Computed values

PET-MAD-S 1.6 (machine-learned potential) predicts that Cs2NaCdF6 in Fm-3m (+1.2% biaxial strain in the (001) plane) has an energy relative to the unstrained cell of 0.840 meV/atom and a mean in-plane stress, positive in tension of 0.656 GPa.
HISS predicts that Ga₂AlSb₃ in F222, #22 has a theoretical band gap of 0.00 eV.
rVV10 gives SrAg₄Sb₂ in R-3m, #166 (uniaxially strained by +3% along [11-20]) a volume of 24.5 Å³ per atom. In the lab, unstrained SrAg4Sb2 (R-3m) shows a volume of 23.19 Å³/atom (295 K, diffraction).
HSEsol gives TaGe₂ in P6₂22, #180 (applied [0001]–[1-100] shear of +2.25%) a theoretical band gap of 0.00 eV. Experimentally, unstrained TaGe2 (C40, P6222) has a band gap of 0 eV (a metal, no gap).
PBEsol+DMFT predicts that Hf₂CoN in Cmcm, #63 (-2.4% strain along the [010] axis, no transverse cell relaxation) has a largest lasting moment of a d shell in the paramagnet of 0.287 μB, a largest instantaneous moment of a d shell of 1.443 μB and a mass enhancement of the quasiparticles of 1.324.
LDA predicts that wolframite-type ScNbO₄ in P2/c, #13 (remark: doubtful: it includes the strain energy of another functional's geometry) has a formation energy of -3.45 eV per atom.
r2SCAN gives LiNbS3 in R3c (remark: without LO-TO splitting) a highest zone-center phonon frequency of 453 cm⁻¹.
r2SCAN predicts that CsLiZrF₆ in P312, #149 has a lattice constant a of 5.451 Å, a lattice constant c of 6.517 Å, a density of 3.417 g/cm³ and a mean distance to the nearest neighbour of 2.130 Å.
HISS predicts that hexagonal ZnTiO₃ has a theoretical band gap of 5.53 eV. Experimentally, ZnTiO3 (R-3) has a band gap of 3.1 eV.
HSE06 gives CuGaZn in P4/nmm, #129 (lattice parameters set to CuGaAl values) a theoretical band gap of 0.00 eV.
HSE06 gives Ga₂In₃As₃Sb₂ in Imm2, #44 a formation energy of -0.29 eV per atom.
optB88-vdW gives wurtzite CdTe (uniaxially strained by -0.5% along [0001]) an energy relative to the unstrained cell of 0.223 meV/atom and a uniaxial stress, positive in tension of -0.238 GPa.
PBEsol predicts that LaPd₂In in R-3m, #166 has a bulk modulus of 83 GPa.
PBEsol gives HgPbS in Pmn2₁, #31 a volume of 28.7 Å³ per atom.
HSE06 predicts that SrRuP in P4/nmm, #129 has a volume of 24.3 Å³ per atom.
r2SCAN+rVV10 predicts that Au₂CrO₂ in P-3m1, #164 (+1% isotropic strain within the (0001) plane) (remark: doubtful: the k-mesh, or the interpolation on it, may be too coarse) has a net magnetic moment of 0.54 μB per atom.
PET-OMAD-S (machine-learned potential) gives W₂MoPt in P4/mmm, #123 a shear modulus (Hill average) of 111.1 GPa, a Young's modulus (Hill average) of 296.9 GPa, an elastic constant C11 of 378.0 GPa, an elastic constant C12 of 249.9 GPa, an elastic constant C13 of 274.1 GPa and an elastic constant C33 of 377.5 GPa.
HSE06 predicts that Sr₃CaSb₄N₄ in Cm, #8 has a theoretical band gap of 0.00 eV.
optB88-vdW gives NbReSeTe3 in P3m1 a density of states within about 0.2 eV of the Fermi level of 0.813 states/eV per atom and a spin polarisation near the Fermi level of 2.48 %.
PET-MAD-S 1.6 (machine-learned potential) gives Pb₄GeSn₃ in Amm2, #38 a lowest optical phonon at the zone centre (negative if imaginary) of 23.63 cm⁻¹.
HSE06 gives NdCuSi in P6₃/mmc, #194 a theoretical band gap of 0.00 eV.
HSE06 gives AlGaSe₃ in Cc, #9 a volume of 28.2 Å³ per atom.
HISS+SOC predicts that Mg₂GeSn in I4/mmm, #139 has a volume of 21.1 Å³ per atom.
HSE06 predicts that AcAg2BS4 in I222 (-3.6% uniaxial strain along [100], other dimensions held) (remark: doubtful) has an energy relative to the unstrained cell of 10.34 meV/atom and a uniaxial stress, positive in tension of -4.691 GPa.